First-principles data

monoclinic InZr3N5 (No. 6) by DFT-r2SCAN → atomic volume 14.6 Å³/atom
CaFe8In4V2O24 (P-3m1) by r²SCAN+U → atomic volume 12.1 Å³/atom
KSrTaTcO6 (Cmmm) by DFT-r2SCAN → atomic volume 12.6 Å³/atom
Nb6Mn6Zn2GeSi3 (P-6) by DFT-r2SCAN → atomic volume 15.1 Å³/atom
monoclinic BaSnMoO6 (No. 12) by DFT-r2SCAN → atomic volume 20.0 Å³/atom
tetragonal LiMnC (No. 129) by DFT-r2SCAN → atomic volume 10.9 Å³/atom
monoclinic Ba9B60O20 (No. 5) by DFT-r2SCAN → atomic volume 10.0 Å³/atom
hexagonal InAsSe3 (No. 186) by r²SCAN+rVV10 → atomic volume 26.5 Å³/atom
trigonal Sc4MnCo6Si (No. 164) by r²SCAN+rVV10 → atomic volume 13.4 Å³/atom
rhombohedral Ge3As2Se3 (No. 160) by r²SCAN+rVV10 → atomic volume 23.1 Å³/atom
orthorhombic Ti2Ge2O5 (No. 62) by r²SCAN+U → atomic volume 13.9 Å³/atom
orthorhombic B2O3 (No. 63) by r²SCAN+rVV10 → atomic volume 9.5 Å³/atom [measured: B2O3 (P3121): volume = 9.05 Å³/atom (diffraction)]
tetragonal GeIr2O6 (No. 93), without spin polarization by DFT-r2SCAN → atomic volume 11.5 Å³/atom
orthorhombic KF (No. 38) by DFT-r2SCAN → atomic volume 29.1 Å³/atom [measured: KF (Fm-3m): volume = 19.11 Å³/atom (diffraction)]
monoclinic Sb2O3 (No. 15) by r²SCAN+U+rVV10 → atomic volume 19.7 Å³/atom [measured: Sb2O3 (Fd-3m): volume = 17.34 Å³/atom (diffraction)]
Pd3Sc2S6 (P63/mmc) by rev-vdW-DF2 → atomic volume 21.9 Å³/atom
MnAlZrO5 (P21/c) by r²SCAN+U → atomic volume 10.1 Å³/atom
Sr2ZnGeS5 (P21/c) by DFT-r2SCAN → atomic volume 24.5 Å³/atom
rhombohedral K2SiB6As (No. 166) by DFT-r2SCAN → atomic volume 15.0 Å³/atom
monoclinic Ca2PtP4 (No. 14) by DFT-r2SCAN → atomic volume 20.4 Å³/atom
hexagonal CoBe2 (No. 191), without spin polarization by DFT-r2SCAN → atomic volume 8.3 Å³/atom
orthorhombic YInW2N6 (No. 61) by r²SCAN+rVV10 → atomic volume 14.2 Å³/atom
monoclinic VCu (No. 11), without spin polarization by DFT-r2SCAN → atomic volume 12.4 Å³/atom
hexagonal VN (No. 194) by DFT-r2SCAN → atomic volume 8.8 Å³/atom [measured: VN (Fm-3m): volume = 8.82 Å³/atom (293 K, diffraction)]
monoclinic BaCrHfO6 (No. 4) by DFT-r2SCAN → atomic volume 14.7 Å³/atom
delafossite AgScO2 (No. 166) by DFT-r2SCAN → atomic volume 13.8 Å³/atom
rhombohedral MgVN2 (No. 166) by DFT-PBEsol → atomic volume 9.0 Å³/atom
trigonal Cu6In (No. 156) by DFT-r2SCAN → atomic volume 12.9 Å³/atom
tetragonal Ca3Sb (No. 139) by DFT-r2SCAN → atomic volume 35.2 Å³/atom
NbNSe (R-3m) by r²SCAN+rVV10 → atomic volume 16.6 Å³/atom
Bi2SnO4 (P42/mbc) by r²SCAN+rVV10 → atomic volume 16.4 Å³/atom
YHfSi (P4/nmm) by DFT-r2SCAN → atomic volume 22.4 Å³/atom